DFT results

At the DFT (r2SCAN) level, N5 Nb2 Ta2 V1 (space group P3m1) shows a mean atomic volume of 10 Å³ per atom.
When AlN (F-43m) is measured, the smallest direct gap is 5.93 eV (film, spectroscopic ellipsometry). According to PBEsol+D3(BJ), zinc-blende AlN has a calculated lowest direct bandgap of 4.171 eV.
At the SevenNet-l3i5 (machine-learned potential) level, Be1 Ca1 O4 Zn2 (space group I-42m) shows a mean atomic volume of 11 Å³ per atom.
At the DFT (PBEsol) level, PtZn2Cu4 (space group I4/mmm) shows a formation enthalpy of -0.1 eV atom⁻¹.